trigonal Zn$_2$CaP$_2$(10$\bar{1}$1) surface (P$\bar{3}$m1), 6.1 Å film by DFT-PBEsol => surface energy γ 1.0 J/m2
2H-CuScO$_2$ (P6$_3$/mmc) by MS-PBEl => calculated largest E$_g$ near the Fermi energy 2.508 eV, calculated HOMO-LUMO gap 2.508 eV [observed: CuScO2 (3-layer polytype, R-3m): optical gap = 3.88 eV (powder, UV-vis absorption spectra)]
Sn3Ge13 (Cm) by DFT-HSE06 => electronic DOS in a window of about ±0.4 eV centered on the Fermi energy 0.074 states/eV per atom
B-ditantalum pentoxide(001) surface (C2/c), 13.4 Å film by DFT-PBEsol => surface energy γ 1.7 J/m2
monoclinic indium(II) telluride (InTe) (C2/m) by DFT (LDA) => calculated largest E$_g$ near the Fermi energy 0.612 eV, calculated HOMO-LUMO gap 0.612 eV [observed: InTe (tetragonal TlSe-type, I4/mcm): band gap = 0.4 eV (77 K, scanning tunnelling spectroscopy)]
hexagonal AlAu$_2$Mn (P6$_3$/mmc), neutral O at an interstitial site (O$_\text{i}$), 32-atom cell, from the pure elements by DFT-r2SCAN (remark: doubtful) => energy of formation -2.7 eV
AmAs (Fm-3m) by DFT-r2SCAN => electronic DOS in a window of about ±0.4 eV centered on the Fermi energy 2.200 states/eV per atom, spin polarisation of the electronic states near the Fermi level 91.25 %, G$_H$ 40.78 GPa, aggregate Young's modulus Y (VRH) 100.3 GPa, c$_{11}$ 159.8 GPa, c$_{12}$ 12.71 GPa
monoclinic Mg$_2$BaSb$_2$ (C2/c), neutral Sb self-interstitial (Sb$_\text{i}$), 40-atom cell by DFT-HSE06 => calculated largest E$_g$ near the Fermi energy 1.011 eV, calculated HOMO-LUMO gap 0.000 eV
triclinic Zr$_2$S$_3$OI$_4$ (P1) by SevenNet-l3i5+D3(BJ) (machine-learned potential) => atomic volume 29 Å3/atom
rhombohedral AlRuTi$_5$C$_3$ (R3m), substitutional N on the C site (N$_\text{C}$) (site 3 of 3), 1 in 12 by DFT-PBEsol => ΔE$_{sub}$ -2.3 eV
SrMnF5 (C2/c), O substituting for F (site 1 of 3), 1 in 20 by WC (remark: not the ground state; doubtful) => calculated largest E$_g$ near the Fermi energy 0.353 eV
CdHgTe2 (P3m1), In substituting for Cd (site 3 of 3), 1 in 9 by vdW-DF2 (remark: doubtful: it includes the strain energy of another functional's geometry) => ΔE$_{sub}$ 0.4 eV
monoclinic Al$_5$Ag$_7$Y (C2), neutral Ag-on-Al antisite defect (Ag$_\text{Al}$) (site 3 of 3), 26-atom cell by DFT-PBEsol => electronic DOS in a window of about ±0.4 eV centered on the Fermi energy 0.328 states/eV per atom
cubic Ni$_4$PdMn (F$\bar{4}$3m), neutral Ni-on-Pd antisite defect (Ni$_\text{Pd}$), 24-atom cell by optB88-vdW => electronic DOS in a window of about ±0.4 eV centered on the Fermi energy 1.487 states/eV per atom, spin polarisation of the electronic states near the Fermi level -21.15 %, cell spin magnetic moment 21.07 μ_B, largest local magnetic moment (spin contribution) 3.596 μ_B
monoclinic Ga$_2$In$_3$Sc$_3$N$_8$ (Cm), neutral Ga-on-In antisite defect (Ga$_\text{In}$) (site 3 of 3), 48-atom cell by evGW@r2SCAN => calculated largest E$_g$ near the Fermi energy 2.193 eV, calculated HOMO-LUMO gap 2.193 eV
cubic InCu$_4$Yb (F$\bar{4}$3m), neutral In-on-Yb antisite defect (In$_\text{Yb}$), 24-atom cell by r2SCAN+D4 => electronic DOS in a window of about ±0.4 eV centered on the Fermi energy 0.391 states/eV per atom
cubic Mo$_{15}$Nb (Pm$\bar{3}$m), neutral Mo-site vacancy (V$_\text{Mo}$) (site 2 of 4), 32-atom cell by DFT-r2SCAN => electronic DOS in a window of about ±0.4 eV centered on the Fermi energy 0.580 states/eV per atom
trigonal InAgP$_2$Se$_6$ (P$\bar{3}$1c), nanosheet, 4 layers by DFT (LDA) => ionization potential (IP) 5.6 eV
monoclinic Mo$_3$Ti(010) surface (P2$_1$/m), 6.6 Å film by vdW-DF2 => electronic DOS in a window of about ±0.2 eV centered on the Fermi energy 1.105 states/eV per atom
cubic BiNiLa(110) surface (F$\bar{4}$3m), 11.7 Å film by HSEsol => calculated smallest valence-to-conduction band gap at the same k-point 0.422 eV
tetragonal ZrScTe(101) surface (P4/nmm), 10.9 Å film by r2SCAN+SOC => electronic DOS in a window of about ±0.2 eV centered on the Fermi energy 1.063 states/eV per atom
orthorhombic NiPdRhZr (Pmmm), substitutional Zn on the Rh site (Zn$_\text{Rh}$), 1 in 8 by DFT-PBEsol => electronic DOS in a window of about ±0.4 eV centered on the Fermi energy 0.656 states/eV per atom, largest local magnetic moment (spin contribution) 0.000 μ_B
Ta2RuNiSn2 (I-42d), (110) surface, 8.6 Å film by TASK => electron affinity χ 4.0 eV
monoclinic tungsten diarsenide (WAs$_2$) (C2/m), substitutional Ir on the W site (Ir$_\text{W}$), 1 in 12 by DFT-PBEsol => ΔE$_{sub}$ 0.5 eV